Computed values

| formula | space group | case | method | average volume per atom [A^3/atom] | observed |
|---|---|---|---|---|---|
| Ca4Ge3O10 | Cmce | - | r²SCANh | 12 | - |
| HfV3O9 (hafnium vanadium oxide) | Cc | - | r²SCAN+U | 17 | - |
| NiCrO4 (nickel chromium oxide) | Cmcm | - | r2SCAN | 11 | volume = 11.57 Å³/atom (diffraction) |
| AlCu2BSe4 | I-4 | - | r2SCAN | 19 | - |
| Li11Mn12(BO3)12 | P1 | - | r²SCAN+U | 10 | - |
| MgNi3Si2 | P63/mmc | - | PBEsol | 12 | - |
| chalcopyrite LiInS2 | I-42d | no spin | r²SCAN+rVV10 | 22 | LiInS2 (Pna21): volume = 22.43 Å³/atom (diffraction) |
| DyFe2Al intermetallic | P-3m1 | - | r2SCAN | 17 | - |
| La3Rh2In3 intermetallic | P-62m | - | r2SCAN | 26 | - |
| 1T-GeS2 | P-3m1 | - | r²SCAN+rVV10 | 20 | GeS2 (I-42d): volume = 22.88 Å³/atom (diffraction) |
| RbNaPbO3 (rubidium sodium lead oxide) | P2_1/m | - | r²SCAN+rVV10 | 16 | - |
| Tb11Rh4Cd9 intermetallic | Cmmm | - | r2SCAN | 24 | - |